{"compound": "ordered PbW₀.₅Mo₀.₅O₄", "space_group": "I-4", "method": "optB88-vdW", "computed band gap [eV]": 2.93}
{"compound": "ScCu2InO4", "space_group": "C2/m", "system": "+2.4% biaxial strain in the (100) plane", "method": "SevenNet-0 (machine-learned potential)", "mean atomic volume [Å3/atom]": 14.1}
{"compound": "ordered W₀.₅Mo₀.₅S₂", "space_group": "P-6m2", "system": "(0001) plane strained biaxially by +1.2%", "method": "GFN1-xTB (tight binding)", "remark": "doubtful: it relaxed to a cell whose proportions differ from the given one's by over 8%", "hole effective mass mh* harmonically averaged over directions [m₀]": 0.683, "strain energy [meV/atom]": 3.237, "mean in-plane stress (negative in compression) [GPa]": 2.453}
{"compound": "MnMg₄O₅", "space_group": "R-3m", "method": "rigid-ion Morse (force field)", "incompressibility [GPa]": 159}
{"compound": "Bi₂K₃PS₆", "space_group": "P-3m1", "method": "HSEsol", "computed minimum vertical band gap [eV]": 1.206}
{"compound": "TaNb2P3", "space_group": "P2/m", "method": "r2SCAN meta-GGA", "density of states N(E) averaged over approximately EF ± 0.4 eV [states/eV per atom]": 0.625}
{"compound": "BiSbSe₃", "system": "freestanding sheet, in-plane strain: +4.8%, biaxial", "method": "WC", "conduction band minimum below the vacuum level [eV]": 5.68}
{"compound": "ZrSi₄GeN₈", "space_group": "I-4", "system": "(001) in-plane biaxial strain of +1.6%, no out-of-plane cell relaxation", "method": "GFN1-xTB (tight binding)", "remark": "doubtful", "hole effective mass mh* harmonically averaged over directions [m₀]": 7.995}
{"compound": "PbSi₂", "space_group": "P3m1", "system": "same cell size and shape as SnSi₂", "method": "r2SCAN meta-GGA", "average nearest-neighbor distance [Å]": 2.435, "mean Pb-site bond distance (CN = 4) [Å]": 2.615}
{"compound": "CdSbSnBr", "space_group": "Pmmn", "system": "-0.75% axial strain in the [010] direction", "method": "DFT (PBEsol)", "lattice parameter a [Å]": 4.105, "unit-cell parameter b [Å]": 4.220, "unit cell dimension c [Å]": 12.61, "density [g cm⁻³]": 6.582, "average nearest-neighbor distance [Å]": 3.028, "shortest center-to-vertex distance in the Cd coordination polyhedron [Å]": 2.945}
{"compound": "ordered Ga₁.₅Al₀.₅NAs", "space_group": "Cmm2", "system": "same cell size and shape as Ga₃AlN₂P₂", "method": "DFT-LDA", "density of states N(E) averaged over approximately EF ± 0.2 eV [states/eV per atom]": 0.135}
{"compound": "LiMnNbO4", "space_group": "Imma", "method": "DFT-LDA", "remark": "not the ground state", "enthalpy of formation [eV per atom]": -2.38}
{"compound": "ordered InGa₀.₅Al₀.₅O₃", "space_group": "Cm", "system": "(100) plane strained biaxially by -3.6%", "method": "r2SCAN meta-GGA", "mean atomic volume [Å3/atom]": 11.2}
{"compound": "Ge5C", "space_group": "P3m1", "method": "r2SCAN meta-GGA", "density [g cm⁻³]": 5.402, "average nearest-neighbor distance [Å]": 2.226, "lattice parameter a [Å]": 3.780, "unit cell dimension c [Å]": 9.320, "mean C-site bond distance (CN = 4) [Å]": 2.191}
{"compound": "scheelite-type calcium molybdenum oxide", "space_group": "I4₁/a", "system": "(001) plane strained biaxially by -1.5%", "method": "SCAN", "computed minimum vertical band gap [eV]": 3.739, "lab value": "unstrained CaMoO4 (tetragonal scheelite, I41/a): band gap = 3.79 eV (powder, UV-vis diffuse reflectance)"}
{"compound": "PbNi₄CaSi₂", "space_group": "P-6m2", "method": "SevenNet-0 (machine-learned potential)", "enthalpy of formation [eV per atom]": -0.37}
{"compound": "PbAs₂S₄", "space_group": "Pnma", "method": "DFT (PBE)", "mean atomic volume [Å3/atom]": 23.7, "lab value": "volume = 23.16 Å³/atom (diffraction)"}
{"compound": "wurtzite gallium(III) nitride", "space_group": "P6₃mc", "method": "WC", "mean atomic volume [Å3/atom]": 11.5, "lab value": "volume = 11.52 Å³/atom (diffraction)"}
{"compound": "Zn₂CdMg₃O₆", "space_group": "Cm", "system": "(001) in-plane biaxial strain of +2%, no out-of-plane cell relaxation", "method": "DFT (PBEsol)", "conduction-band effective mass [m₀]": 0.23}
{"compound": "Ni₇Si₄", "space_group": "P-6m2", "method": "WC", "enthalpy of formation [eV per atom]": -0.53}
{"compound": "ordered W₀.₅Mo₀.₅O₃", "space_group": "Cmm2", "system": "starting from Cmm2 polymorph 1", "method": "DFT (PBE)", "remark": "doubtful", "conduction-band effective mass [m₀]": 0.40}
{"compound": "In₂Al₇Ni₆", "space_group": "R3", "system": "+1.2% axial strain in the [1-100] direction", "method": "DFT (PBE)", "lattice parameter a [Å]": 7.169, "unit cell dimension c [Å]": 15.19, "density [g cm⁻³]": 5.722, "average nearest-neighbor distance [Å]": 2.459, "shortest center-to-vertex distance in the Ni coordination polyhedron [Å]": 2.424, "longest Ni–X distance (X = first-shell neighbor) [Å]": 2.854}
{"compound": "PbSrF2I2", "space_group": "R-3m", "method": "DFT (PBEsol)", "hole effective mass mh* harmonically averaged over directions [m₀]": 1.262}
{"compound": "MgZnO2", "space_group": "Pmn21", "method": "revPBE+D3", "softest optical mode frequency at q = 0 (negative if unstable) [cm^-1]": 100.7}
{"compound": "Ga₃PSb₂", "space_group": "I-4m2", "system": "same cell size and shape as In₃PSb₂", "method": "SevenNet-0 (machine-learned potential)", "softest optical mode frequency at q = 0 (negative if unstable) [cm^-1]": 52.50}
{"compound": "AlGa₂YN₄", "space_group": "P-42m", "method": "PET-OMat-S (machine-learned potential)", "incompressibility [GPa]": 147}
{"compound": "Ti2N2O", "space_group": "Cmc21", "system": "-2% uniaxial strain along [001]", "method": "DFT (PBE)", "longest N–X distance (X = first-shell neighbor) [Å]": 1.926, "average lateral strain [%]": 0.648}
{"compound": "Sr₂MgTeO₆", "space_group": "P4/mmm", "system": "P4/mmm ordered phase, 33% dissimilar pairs", "method": "r2SCAN meta-GGA", "mean atomic volume [Å3/atom]": 12.9}
{"compound": "ordered Hf₁.₅Zr₁.₅Al₃C₅", "space_group": "P3m1", "system": "(11-20) plane strained biaxially by +3%", "method": "r2SCAN meta-GGA", "density of states N(E) averaged over approximately EF ± 0.4 eV [states/eV per atom]": 0.086, "mean in-plane stress (negative in compression) [GPa]": 12.52}
{"compound": "Al₅InN₆", "space_group": "Cm", "method": "DFT (PBEsol)", "mean atomic volume [Å3/atom]": 11.2}
{"compound": "matlockite-type SrFCl", "space_group": "P4/nmm", "system": "[100] axis strained by +3%, remaining dimensions unchanged", "method": "r2SCAN meta-GGA", "conduction-band effective mass [m₀]": 0.56}
{"compound": "TaO₂ (tantalum(IV) oxide)", "space_group": "I4₁/amd", "method": "DFT (PBE)", "total DOS at the Fermi energy [states/eV per atom]": 0.237, "ΔE relative to I41/a [meV/atom]": 36.94}